Fe2P2O7 [#12] (+1% uniaxial strain along [010]) was studied in TPSS, where its maximum local spin moment equals 3.627 μ_B. BaSrZrMnO6 [#216] (spins 120° spiral) was studied in DFT-PBEsol, where its maximum local spin moment equals 2.318 μ_B and its relative total energy (ferromagnetic start = 0) equals -37.67 meV per Mn atom. Within DFT (r2SCAN), MnZnF4 [#18] is found to have a maximum local spin moment of 4.412 μ_B and a total energy with respect to the Pnc2-ordered phase of 1.675 meV/atom. C14H24CoN2O15As4 [#15] was studied in r²SCAN+rVV10 (remark: doubtful), where its maximum local spin moment equals 2.641 μ_B. YV2O6 [C2/m] was studied in DFT (r2SCAN), where its maximum local spin moment equals 0.543 μ_B. Within vdW-DF-C09, Na2AuCoO4 [Pm] is found to have a maximum local spin moment of 1.503 μ_B. Within DFT (LDA), Cs2CuMnI5Cl [Fmm2] (spins parallel) is found to have a maximum local spin moment of 3.758 μ_B. Within v2-sregTM, Ba4TiRuO8 [#65] is found to have a maximum local spin moment of 1.342 μ_B. MoGaOF2 [#123] was studied in MS0 (remark: doubtful), where its maximum local spin moment equals 0.956 μ_B. When NiWO4 (P2/c) is measured, the ordered moment is 2.25 μB (single crystal, for Ni, single-crystal neutron diffraction). Within DFT-PBEsol, wolframite NiWO4 (spins parallel) is found to have a maximum local spin moment of 1.499 μ_B. Ce2Pt4ZnSn3 [#115] was studied in DFT-PBEsol, where its maximum local spin moment equals 0.684 μ_B, its average DOS within approximately ±0.2 eV of the Fermi level equals 2.261 states/eV per atom and its spin polarization ratio near the Fermi energy equals 68.43 %. OsS2Cl12 [C2/m] was studied in hybrid DFT (HSE06) (remark: doubtful: the result may have an error that comes from the set-up or the analysis), where its maximum local spin moment equals 1.395 μ_B. Within PBEsol+SOC, C14H22CuN4 [#2] is found to have a maximum local spin moment of 0.518 μ_B and a highest atom-resolved orbital moment m_L in absolute value of 0.023 μ_B. LiY2RuO6 [#12] was studied in hybrid DFT (HSE06), where its maximum local spin moment equals 2.165 μ_B. ReOF4 [#15] was studied in HISS, where its maximum local spin moment equals 0.477 μ_B. In the lab, BiFeO3 (R3c) shows an ordered moment of 3.9 μB (for Fe, give or take 0.2, including the spin that spreads onto neighbouring oxygen, at 5 K, by inelastic neutron scattering, on a single crystal). Within PBEsol+U, rhombohedral BiFeO3 [#161] is found to have a maximum local spin moment of 4.148 μ_B. Sc2TiVO6 [#146] was studied in HLE16 (remark: not the ground state), where its maximum local spin moment equals 2.654 μ_B. MoPO5 [#15] (at 6 GPa) was studied in hybrid DFT (HSE06), where its maximum local spin moment equals 0.873 μ_B. Within r²SCAN0, FeBi2F8 [C2/m] (+0.5% biaxial strain in the (001) plane) is found to have a maximum local spin moment of 3.628 μ_B. Within TASK, Eu3Bi2 [#167] is found to have a maximum local spin moment of 6.617 μ_B. RaCrS2 [#129] (+4.5% biaxial strain in the (001) plane, other dimensions held) was studied in HISS, where its maximum local spin moment equals 3.518 μ_B. Within DFT-PBEsol, CaCrCoC2 [#119] (spins up-up-down) (remark: doubtful) is found to have a maximum local spin moment of 0.225 μ_B. Cu2CoI4 [#42] (+2.25% biaxial strain in the (001) plane, other dimensions held) was studied in hybrid DFT (HSE06), where its maximum local spin moment equals 2.572 μ_B and its median optical transition energy E_med equals 7.825 eV. InCrBF6 [#1] (spins parallel) was studied in hybrid DFT (HSE06), where its maximum local spin moment equals 3.676 μ_B.